BaOsO3 (Pm-3m): calculated and measured properties

Band gap
- calculated, r2SCAN: 0.00 eV
- calculated, BEEF-vdW: 0.00 eV
- calculated, r2SCAN+SOC: 0.00 eV
- calculated, HSE06: 0.00 eV
- calculated, LDA: 0.00 eV
- calculated, PBEsol: 0.00 eV
- expt.: 0 eV (a metal, no gap)

Lattice constant a
- calculated, r2SCAN: 4.027 Å
- expt.: 4.026 Å (polycrystal)